Simulation summary

* Ga2AlP3 (space group #156): PBE+D3 cell volume per atom 20.6 Å³ per atom
* ε-TiH2 (space group #139), at 9 GPa: GGA-PBEsol cell volume per atom 6.6 Å³ per atom [lab value: TiH2 (I4/mmm) at ambient pressure: volume 7.25 Å³/atom (diffraction)]
* ordered Zn0.75Cd0.25Se (space group #215): Stillinger-Weber (force field) cell volume per atom 23.9 Å³ per atom
* cubic BAs (space group #216), -2.25% uniaxial strain along [110]: PET-MAD-S 1.6 (machine-learned potential) cell volume per atom 13.5 Å³ per atom [lab value: unstrained BAs (F-43m): volume 13.63 Å³/atom (diffraction)]